DFT results

TiSnSe₄ (space group Imma) / PBEsol / formation energy -0.69 eV/atom
Ca₄PdO₆ (space group R3̄c), biaxially strained by -1.2% in the (0001) plane / PBE / volume 12.8 Å³/atom
double perovskite ScPb₂SbO₆, biaxially strained by -0.5% in the (111) plane / SevenNet-l3i5 (machine-learned potential) (remark: doubtful: the cells may differ in a second way, such as a distortion that only some of them made, so their differences needn't come from the stated change) / energy relative to the unstrained cell 0.191 meV/atom / mean in-plane stress, positive in tension -1.080 GPa
Mn₃O₄ (space group I4₁/amd), biaxially strained by +1% in the (100) plane / PBEsol (remark: not the ground state) / lattice constant c 9.453 Å / density 4.839 g/cm³ / mean distance to the nearest neighbour 1.944 Å / shortest distance from O to its first shell of neighbours 1.929 Å / longest distance from O to its first shell of neighbours 2.017 Å / strain normal to the (100) plane -0.668 %; vs experiment: Mn3O4 (hausmannite, I41/amd): density 4.8 g/cm³ (artificial oxide, specific gravity); unstrained Mn3O4 (hausmannite, I41/amd): a = 5.76, c = 9.44 Å
Hf₂CN (space group R3̄m), biaxially strained by -0.5% in the (0001) plane / LAK / density of states within about 0.2 eV of the Fermi level 0.201 states/eV per atom / mean Fermi velocity 9.776 10⁵ m/s
CoCu₂Al₃ (space group P4/mmm) / PBEsol / volume 12.3 Å³/atom
Nb2CN (space group R-3m), -1% biaxial strain in the (10-10) plane / PBEsol / volume 10.7 Å³/atom
InSnTe₂ (space group P4/mmm), biaxially strained by +1% in the (001) plane / TPSS / density of states within about 0.2 eV of the Fermi level 0.417 states/eV per atom / mean Fermi velocity 5.945 10⁵ m/s / energy relative to the unstrained cell 0.922 meV/atom / mean in-plane stress, positive in tension 0.895 GPa
ordered Si₀.₅Ge₀.₂₅Sn₀.₂₅ (space group P3m1), biaxially strained by -1.5% in the (0001) plane / r2SCAN / volume 23.7 Å³/atom
ZnO (space group F-43m) / RPBE / volume 12.7 Å³/atom; vs experiment: ZnO (P63mc): volume 11.80 Å³/atom (diffraction)
Fe₈Co₇Ni (space group P4/mmm), at a pressure of 3 GPa / PBE (remark: doubtful) / density of states within about 0.4 eV of the Fermi level 0.813 states/eV per atom / spin polarisation near the Fermi level -60.16 %
In₄GaAlP₆ (space group Pm), [100] axis strained uniaxially by -3% / PBE / volume 24.1 Å³/atom
In₂AlAs₂Sb (space group Imm2), biaxially strained by +1.2% in the (010) plane / PET-OMat-S (machine-learned potential) / energy relative to the unstrained cell 2.576 meV/atom / mean in-plane stress, positive in tension 1.153 GPa
ordered W₀.₁₂₅Mo₀.₈₇₅N (space group P2/m), +1% (100) biaxial strain, out-of-plane dimension fixed / PBE / density of states within about 0.4 eV of the Fermi level 0.498 states/eV per atom / energy relative to the unstrained cell 5.254 meV/atom / mean in-plane stress, positive in tension 8.462 GPa
Al2O3 (space group R-3) / PBE / hole mass (harmonic mean over directions) 1.972 m_e
Sr₂HfPbO₆ (space group C2/m) / PBE / mean electron effective mass 0.39 m_e
SnSi₂Ge₃ (space group P3m1), +3% (0001) biaxial strain, out-of-plane dimension fixed / LDA / calculated band gap 0.00 eV
NbC (space group F4̄3m), [111] axis strained uniaxially by +0.75% / PET-OMat-S (machine-learned potential) / energy relative to the unstrained cell 0.514 meV/atom / uniaxial stress, positive in tension 1.416 GPa
ScIn₄GaN₆ (space group P3m1) / LDA / hole mass (harmonic mean over directions) 0.294 m_e
KCuO (space group P6₃/mmc) / PBEsol / volume 15.3 Å³/atom; vs experiment: KCuO (I-4m2): volume 19.82 Å³/atom (diffraction)
Ga₂AlN₂P (space group P3m1), biaxially strained by -1.5% in the (0001) plane / optB88-vdW / density of states within about 0.4 eV of the Fermi level 0.079 states/eV per atom
Pb₃C₂Ge (space group P3m1) / rev-vdW-DF2 / volume 23.1 Å³/atom
SnSTe, ultrathin sheet / r2SCAN / work function 5.35 eV
Ca2ZrTiO6 (space group Pmm2) / PBEsol+U (remark: doubtful: it relaxed to a cell whose proportions differ from the given one's by over 8%) / calculated smallest direct gap 3.116 eV
NaSrTa₂O₆ (space group Cmmm), biaxially strained by +2% in the (001) plane / PBEsol (remark: doubtful) / energy relative to the unstrained cell 9.958 meV/atom / mean in-plane stress, positive in tension 6.943 GPa
BiSb (space group F-43m) / PBE / formation energy 0.23 eV/atom
H₂ZnSO₅ (space group P1̄), -3.6% (100) biaxial strain, out-of-plane dimension fixed / r2SCAN / mean electron effective mass 0.49 m_e
15R-ZnS / PBE / volume 20.2 Å³/atom; vs experiment: volume 19.85 Å³/atom (15-layer polytype, diffraction)
WSi2 (space group Fm-3m) / PBE / density 7.808 g/cm³ / mean distance to the nearest neighbour 2.550 Å / lattice constant a 5.889 Å / shortest distance from W to another atom 2.550 Å; vs experiment: WSi2 (I4/mmm): density 9.8 g/cm³
ordered NiGe₀.₅Si₀.₅ (space group Pmc2₁), +2.4% (001) biaxial strain, out-of-plane dimension fixed / LDA / density of states within about 0.2 eV of the Fermi level 0.314 states/eV per atom
ordered Al₀.₅Ga₁.₅O₃ (space group R3) / PBE / density 5.674 g/cm³ / mean distance to the nearest neighbour 1.925 Å / lattice constant a 4.996 Å / lattice constant c 13.49 Å / mean distance from the Al site to its 6 nearest neighbours 1.942 Å
Al₃AsSb₂ (space group P3m1), [112̄0] axis strained uniaxially by +1.5% / PBE / mean transverse strain -0.357 %